Calculations on Fe5GaGe2 (space group I4/mmm) with DFT (r2SCAN) yield a largest atomic moment of 2.80 μB, a magnetisation of 1.52 T, a size of the spin polarisation at Fermi level of 40 % and a lead of parallel spins over the best other order of 64 meV per magnetic atom.
Calculations on Ga<sub>4</sub>HfV<sub>2</sub> (space group #139) with DFT (r2SCAN) yield a largest atomic moment of 1.38 μB, a magnetisation of 0.00 T, a size of the spin polarisation at Fermi level of 0.00 % and a lead of parallel spins over the best other order of -94 meV per magnetic atom.
Calculations on CdCr<sub>2</sub>SSe<sub>3</sub> (space group #44) with DFT (r2SCAN) yield a largest atomic moment of 2.88 μB, a magnetisation of 0.46 T and a lead of parallel spins over the best other order of 14 meV per magnetic atom.
Calculations on O<sub>9</sub>SrV<sub>4</sub> (space group #85) with r²SCAN+U (remark: the magnetic order is undecided) yield a largest atomic moment of 0.70 μB, a magnetisation of 0.00 T and a lead of parallel spins over the best other order of -3 meV per magnetic atom.
Calculations on CoF<sub>6</sub>NiRb (space group #74) with r²SCAN+U yield a largest atomic moment of 3.13 μB, a magnetisation of 0.18 T and a lead of parallel spins over the best other order of -57 meV per magnetic atom.
Calculations on CoGe<sub>2</sub>Zr (space group #55) with DFT (r2SCAN) yield a largest atomic moment of 1.13 μB, a magnetisation of 0.00 T, a size of the spin polarisation at Fermi level of 0.00 % and a lead of parallel spins over the best other order of -5 meV per magnetic atom.
With hybrid DFT (HSE06), we obtain for Mo<sub>3</sub>Ni<sub>2</sub>O<sub>8</sub> (space group #186) a largest atomic moment of 1.71 μB, a magnetisation of 0.00 T and a lead of parallel spins over the best other order of -266 meV per magnetic atom. Experimentally, it has an ordered moment of 1.1 μB (hexagonal, polar honeycomb M2Mo3O8 type, single crystal, for Ni, 2 K, single-crystal neutron diffraction).
With DFT (r2SCAN), we obtain for Ba<sub>3</sub>Nb<sub>2</sub>O<sub>9</sub>Zr (space group #164) (remark: the magnetic order is undecided) a largest atomic moment of 0.11 μB, a magnetisation of 0.03 T, a size of the spin polarisation at Fermi level of 4 % and a lead of parallel spins over the best other order of 0.0 meV per magnetic atom.
Calculations on GaGe<sub>5</sub>Mn<sub>6</sub>Sc (space group #187) with DFT (r2SCAN) yield a largest atomic moment of 2.54 μB, a magnetisation of 0.00 T, a size of the spin polarisation at Fermi level of 0.00 % and a lead of parallel spins over the best other order of -10 meV per magnetic atom.
Calculations on γ-Ti3O5 (space group C2/c) with DFT (r2SCAN) yield a largest atomic moment of 0.51 μB, a magnetisation of 0.27 T, a size of the spin polarisation at Fermi level of 94 % and a lead of parallel spins over the best other order of 4 meV per magnetic atom.
With DFT (r2SCAN), we obtain for AlFe<sub>14</sub>Ge (space group #221) a largest atomic moment of 2.76 μB, a magnetisation of 2.20 T, a size of the spin polarisation at Fermi level of 14 % and a lead of parallel spins over the best other order of 157 meV per magnetic atom.
With DFT (r2SCAN), we obtain for CrTe<sub>4</sub>Ti (space group #12) (remark: the magnetic order is undecided) a largest atomic moment of 2.98 μB, a magnetisation of 0.18 T, a size of the spin polarisation at Fermi level of 34 % and a lead of parallel spins over the best other order of 0.0 meV per magnetic atom.
Calculations on Mn2RhPb (space group I-4m2) with DFT (PBEsol) yield a largest atomic moment of 3.36 μB, a magnetisation of 0.00 T, a size of the spin polarisation at Fermi level of 0.00 % and a lead of parallel spins over the best other order of -222 meV per magnetic atom.
Calculations on Co<sub>3</sub>GaPr<sub>3</sub> (space group #63) with DFT (r2SCAN) (remark: 4f moments left out) yield a largest atomic moment of 1.55 μB, a magnetisation of 0.00 T, a size of the spin polarisation at Fermi level of 0.00 % and a lead of parallel spins over the best other order of -28 meV per magnetic atom.
With hybrid DFT (HSE06), we obtain for AlO<sub>3</sub>V (space group #148) a largest atomic moment of 1.50 μB, a magnetisation of 0.00 T and a lead of parallel spins over the best other order of -33.9 meV per magnetic atom.
Calculations on Rh2MnSb (space group I4/mmm) with DFT (r2SCAN) yield a largest atomic moment of 3.97 μB, a magnetisation of 0.85 T, a size of the spin polarisation at Fermi level of 5 % and a lead of parallel spins over the best other order of 16 meV per magnetic atom.
Calculations on Fe<sub>3</sub>GeRh<sub>4</sub> (space group #123) with DFT (r2SCAN) (remark: the magnetic order is undecided) yield a largest atomic moment of 3.47 μB, a magnetisation of 0.43 T, a size of the spin polarisation at Fermi level of 37 % and a lead of parallel spins over the best other order of -1 meV per magnetic atom.
Calculations on Ni<sub>2</sub>O<sub>4</sub>Sn (space group #227) with r²SCAN+U yield a largest atomic moment of 1.70 μB, a magnetisation of 0.00 T and a lead of parallel spins over the best other order of -4 meV per magnetic atom.
Calculations on FeMoO4 (space group P-1) with DFT (r2SCAN) yield a largest atomic moment of 3.45 μB, a magnetisation of 0.58 T and a lead of parallel spins over the best other order of 5 meV per magnetic atom.
Calculations on KCuPO4·H2O (space group P21/c) with r²SCAN+U (remark: the magnetic order is undecided) yield a largest atomic moment of 0.72 μB, a magnetisation of 0.00 T and a lead of parallel spins over the best other order of 0.0 meV per magnetic atom.
With DFT (r2SCAN), we obtain for CsCl-type CoHf a largest atomic moment of 1.44 μB, a magnetisation of 0.35 T, a size of the spin polarisation at Fermi level of 63 % and a lead of parallel spins over the best other order of 34 meV per magnetic atom.
With r²SCAN+U, we obtain for O<sub>20</sub>SrV<sub>8</sub> (space group #1) (remark: the magnetic order is undecided) a largest atomic moment of 0.58 μB, a magnetisation of 0.06 T and a lead of parallel spins over the best other order of 0.0 meV per magnetic atom.
Calculations on NiAl2O4 (space group Imma) with r²SCAN+U yield a largest atomic moment of 1.67 μB, a magnetisation of 0.00 T and a lead of parallel spins over the best other order of -7 meV per magnetic atom.
With hybrid DFT (HSE06), we obtain for GdNaO<sub>6</sub>Ti<sub>2</sub> (space group #31) (remark: the magnetic order is undecided) a largest atomic moment of 6.88 μB and a magnetisation of 0.74 T.